Simulation summary

HISS+SOC run on Ti3RhPt2 (P4/mmm) finished: calculated energy gap = 0.0 eV
HISS+SOC run on HfTaV (Imma) (remark: doubtful: the cells may be in different spin or electronic states, so their differences needn't come from the stated change) finished: D(E) averaged from about 0.2 eV below to about 0.2 eV above EF = 0.889 states/eV per atom
r2SCAN-L run on Cs3AuI2 (I4/mmm) finished: average electron effective mass = 0.60 mₑ
r2SCAN run on LaRh2PdB (P4/mmm) finished: volume = 16 Å3/atom
HISS run on Ta5Ru (Cmmm) finished: volume = 17 Å3/atom
r2SCAN run on tau-MnAl, +1% uniaxial strain parallel to [100] finished: magnetic moment per atom = 1.3 Bohr magnetons per atom
HISS run on Lu2Zn2Al4SiGe (Amm2) finished: D(E) averaged from about 0.2 eV below to about 0.2 eV above EF = 0.412 states/eV per atom
rev-vdW-DF2 run on InAl2GaTeSe3 (Cm) finished: volume = 28 Å3/atom
HSE06 run on Ge3Si11 (R3m), +2.4% [1-100] uniaxial strain, lateral dimensions fixed finished: average nearest-neighbor distance ⟨dNN⟩ = 2.375 angstrom, shortest bond length from Ge to its first coordination sphere = 2.401 angstrom, longest Ge bond length in the first coordination shell = 2.420 angstrom
SCAN run on V2AlO (P6_3/mmc) (remark: doubtful: it includes the strain energy of another functional's geometry) finished: enthalpy of formation = -1.2 eV/atom
HISS run on K2PbF6 (P-3m1) finished: max. Γ phonon freq. (computed cell) = 560.2 cm^-1
LDA run on SrBaCu2As2 (P-3m1) finished: calculated energy gap = 0.0 eV
PET-OMAD-S (machine-learned potential) run on Pb2SeTe (R-3m) finished: elastic stiffness c44 = 40.34 GPa, VRH Poisson's ratio = 0.293, longitudinal sound velocity vl (polycrystalline) = 2.882 km/s, polycrystalline transverse sound velocity = 1.559 km/s, Debye temperature derived from elastic moduli = 165.2 K
rev-vdW-DF2 run on Ba2LuPdO6 (Fm-3m) finished: calculated energy gap = 0.0 eV
r2SCAN run on CoNiTe2O2 (P4mm) finished: D(E) averaged from about 0.4 eV below to about 0.4 eV above EF = 0.493 states/eV per atom, spin polarization near EF = 15.57 %, largest atomic spin magnetic moment = 0.969 μ_B
LDA run on VFe2 (I4/mmm) (remark: doubtful) finished: volume = 11 Å3/atom
PET-OMat-S (machine-learned potential) run on Ca2La4Hf2ON (I4/mmm) finished: volume = 25 Å3/atom
optB88-vdW run on Cs2H2SSe (Pm) (remark: doubtful: it relaxed to a cell whose proportions differ from the given one's by over 8%) finished: enthalpy of formation = -1.0 eV/atom
r2SCAN run on CdBeSe2 (I-42d) finished: average electron effective mass = 0.18 mₑ
SevenNet-l3i5+D3(BJ) (machine-learned potential) run on Cd2GeO4 (C2/m) finished: volume = 12 Å3/atom [measured: Cd2GeO4 (Pnma): volume 13.54 Å³/atom (diffraction)]
vdW-DF run on ZrNbSe4 (P2/m) finished: D(E) averaged from about 0.4 eV below to about 0.4 eV above EF = 0.530 states/eV per atom
MACE-MPA-0 (machine-learned potential) run on Y3InO (Pm-3m) finished: enthalpy of formation = -1.5 eV/atom
GW (G0W0 from HSE06) run on chalcopyrite CuInS2, +2% (001) biaxial strain finished: calculated direct band gap = 0.988 eV [measured: unstrained CuInS2 (I-42d): band gap 1.53 eV (bulk)]
rev-vdW-DF2 run on Hf2SnSTe4Se (P1) finished: calculated energy gap = 0.0 eV